Calculated properties

Cr3Si-type V3Pt was studied in r²SCAN, where its density ρ equals 10.48 g cm⁻³, its formation energy with respect to competing phases equals -22 meV atom⁻¹, its E_coh equals 5.42 eV per atom and its DOS at the Fermi level equals 1.03 per eV per atom.

Within r²SCAN, TcSiO4 [Cmmm, orthorhombic] is found to have a net magnetic moment μ of 0.00 Bohr magnetons per atom.

Pt2Os3O7 [Pnma, orthorhombic] was studied in r²SCAN, where its density ρ equals 12.85 g cm⁻³, its formation energy with respect to competing phases equals 111 meV atom⁻¹, its E_coh equals 5.42 eV per atom and its DOS at the Fermi level equals 0.47 per eV per atom.

NiPd2 [Immm] (j: 0.2, double counting: fixed, bands: pbesol, kelvin: 600) was studied in PBEsol+DMFT at 600 K with J = 0.2 eV and a fixed double counting, paramagnetic, where its paramagnetic DMFT band gap equals 0.0 eV, its ratio of the DMFT effective mass to the band mass equals 2.00, its electronic specific heat coefficient γ per formula unit from dynamical mean-field theory equals 32.6 mJ/(mol K²), its max. long-lived local moment m_z (DMFT, PM phase) equals 0.60 μB and its maximum root-mean-square z component of the instantaneous local moment in DMFT equals 1.03 μB.

Hg2Se [P-3m1] was studied in r2SCAN+rVV10, where its volume per atom equals 24.0 A^3/atom.

Within r²SCAN, antiperovskite Fe3RhN [Pm-3m, cubic] is found to have a net magnetic moment μ of 1.92 Bohr magnetons per atom. In experiments on it, the net moment is 1.66 μB/atom (from the saturation magnetisation).

Within r2SCAN+rVV10, RaTe3 [P-421m, tetragonal] is found to have a bulk modulus of 27 GPa.

Within r2SCAN+U+rVV10, CuHgO2 [C2/m, monoclinic] is found to have a net moment per magnetic atom from an unconstrained noncollinear calculation of 0.00 μB.

Within r²SCAN, TaC [P63/mmc] (no spin) is found to have a rigidity modulus of 192 GPa and an elastic modulus of 485 GPa. Measurements on TaC (Fm-3m) find a shear modulus of 221 GPa and a Young's modulus of 560 GPa.

Within HSE06, CsNaPdTe2 [Cmc21, orthorhombic] is found to have a theoretical E_g^dir of 1.89 eV.

FeAlSb [F-43m] was studied in r2SCAN+rVV10, where its volume per atom equals 18.1 A^3/atom.

Within r²SCAN, Ni5Si3 [P63/mcm] is found to have a density ρ of 7.05 g cm⁻³, a formation energy with respect to competing phases of 38 meV atom⁻¹, an E_coh of 5.14 eV per atom and a DOS at the Fermi level of 0.38 per eV per atom.

SrCa2LaNiFeNb2O12 (112) [Cc, monoclinic] was studied in r²SCAN, where its γ_surf equals 1.18 J/m2.

Within r²SCAN, Rh2S3 [R-3c, rhombohedral] is found to have a density ρ of 6.14 g cm⁻³, a formation energy with respect to competing phases of -24 meV atom⁻¹ and an E_coh of 4.56 eV per atom. In the lab, Rh2S3 (Pbcn) shows a cohesive energy of 4.61 eV per atom. In the lab, Rh2S3 (orthorhombic, Pbcn) shows a density of 6.4 g/cm³.

Within r2SCAN+U, InVO3 [P63mc, hexagonal] is found to have a volume per atom of 11.9 A^3/atom.

Within r2SCAN+rVV10, Ga3S4 [C2/m, monoclinic] is found to have an E_f of -0.78 eV per atom.